α-PbO2-type SnO₂
functional: r²SCAN
bulk modulus B: 200 GPa
measured: bulk modulus 208 GPa (powder, X-ray diffraction in a diamond anvil cell)